DFT results

WC run on ZnIn2S4 [I-4], Sn substituting for In (site 1 of 2), 10% Sn (remark: doubtful: the moment doesn't fit the electron count, so bands are partly filled on this k-mesh) finished: total spin moment ms of the cell = 0.750 Bohr magnetons, largest on-site spin moment = 0.115 Bohr magnetons
rev-vdW-DF2 run on Mo2Pt2SSe4Te3 [Pm] finished: density of states N(E) averaged over approximately EF ± 0.4 eV = 0.492 states/eV per atom
LAK run on BCLa [I4mm], lutetium substitutional on lanthanum, substitution level 1/8 (remark: doubtful: it includes the strain energy of another functional's geometry) finished: substitution energy = 0.10 eV
PBE0@PBE run on hexagonal GaP(10-10) surface, film 16.8 angstroms in thickness finished: calculated energy gap = 2.79 eV; vs experimental value: GaP (P63mc): band gap 2.19 eV (nanostructure, film, 10 K, photoluminescence excitation)